NbSi₂C₃ in Imm2, (010)-oriented surface, thickness t = 9.7 Å / HSEsol / calculated E_gap 0.00 eV
V₃Cr in P4/mmm, titanium substitutional on vanadium (Ti(V)) (14-fold site), 1 out of 24 / DFT-PBEsol / density of electronic states g(E) within roughly 0.4 eV on either side of the Fermi level 1.374 states/eV per atom
YScN₂ in I4₁/amd, (110)-oriented surface, thickness t = 13.3 Å / HSEsol / calculated E_gap 1.43 eV
In6GaAs7 in I-4m2, neutral As vacancy (site 2 of 4), 28-atom cell, from the pure elements / DFT-PBEsol / defect formation energy 2.32 eV
Ba₂IrPdIn₄ in Amm2, (110)-oriented surface, thickness t = 9.8 Å / r2SCAN+D3(BJ)-ATM (remark: doubtful: it includes the strain energy of another functional's geometry) / surface formation energy 1.03 J/m²
Co₂AgAl in P3m1, (112̄0)-oriented surface, thickness t = 5.4 Å / EAM (force field) / surface formation energy 1.43 J/m²
ZrTaCoSi₂ in I4̄m2, (100)-oriented surface, thickness t = 3.8 Å / HSE12s (remark: doubtful: it includes the strain energy of another functional's geometry) / surface formation energy 2.14 J/m²
Hg₂Zn₃Te₅ in I4̄m2, (100)-oriented surface, thickness t = 8.8 Å / DFT-r2SCAN / IP 5.14 eV
CuSnSb in P3m1 / DFT-PBEsol / unit-cell parameter a 4.074 angstrom / unit-cell parameter c 4.674 angstrom / mass per unit volume 7.514 g/cc / mean distance to the closest neighbouring atom 2.617 angstrom / shortest nearest-neighbor distance 2.586 angstrom
chalcopyrite AgAlS₂ in I4̄2d, molybdenum substitutional on aluminum (Mo(Al)), 1 out of 10 / DFT-PBEsol / total magnetization of the cell 1 Bohr magnetons / largest local magnetic moment (spin contribution) 0.568 Bohr magnetons
TlF in Pmmn, (010)-oriented surface, thickness t = 13.3 Å / DFT-r2SCAN / calculated direct gap Eg,dir 3.827 eV
RhAl₃ in P6₃/mmc, (0001)-oriented surface, thickness t = 3.9 Å / rev-vdW-DF2 / calculated E_gap 0.00 eV
Si₂CGe in C2/m / DFT-HSE06 (remark: doubtful: it includes the strain energy of another functional's geometry) / formation energy from the elements 0.43 eV atom⁻¹
SrCu₂GeSe₄ in Ama2, gallium substitutional on germanium (Ga(Ge)), 1 out of 4 / DFT-r2SCAN / energy of substitution -0.72 eV
CaCuSb in P6₃/mmc, neutral interstitial hydrogen (Hᵢ), pure-element reservoirs, 24-atom supercell / DFT-PBEsol / defect formation energy 0.23 eV
Pd3Sn in I4/mmm / rev-vdW-DF2 (remark: doubtful: it includes the strain energy of another functional's geometry) / formation energy from the elements -0.50 eV atom⁻¹
stannite-type Cu₂ZnSnSe₄, cadmium substitutional on copper (Cd(Cu)), 1 out of 8 / DFT-HSE06 / calculated HOMO-LUMO gap 0.000 eV
Zr₅AlSb₃ in P6₃/mcm, tin substitutional on aluminum (Sn(Al)), 1 out of 4 / DFT (LDA) / density of electronic states g(E) within roughly 0.4 eV on either side of the Fermi level 0.484 states/eV per atom
Pb₂SeTe in P2/m, (110)-oriented surface, thickness t = 11.5 Å / HSE12 / calculated E_gap 1.30 eV [measured: bulk PbSe0.5Te0.5 (alloy, Fm-3m): band gap 0.3 eV (300 K, optical gap)]
D022 VAl₃ / mBEEF / density of electronic states g(E) within roughly 0.4 eV on either side of the Fermi level 0.257 states/eV per atom
rhombohedral perovskite LaGaO₃, scandium substitutional on gallium (Sc(Ga)), 1 out of 6 / evGW0@r2SCAN / calculated largest gap near EF 6.414 eV / calculated HOMO-LUMO gap 6.414 eV [measured: undoped LaGaO3 (orthorhombic perovskite, Pnma): band gap 4.4 eV]
K₂CdSnS₄ in I4̄2m, (001)-oriented surface, thickness t = 16.8 Å / vdW-DF-cx / IP 5.76 eV
Sc₂Co₂Si in C2/c, (100)-oriented surface, thickness t = 12.7 Å / DFT-PBEsol / calculated E_gap 0.00 eV
Nb₃S₄ in P6₃/m, rhodium substitutional on niobium (Rh(Nb)), 1 out of 12 / MACE-MPA-0 (machine-learned potential) / energy of substitution 2.24 eV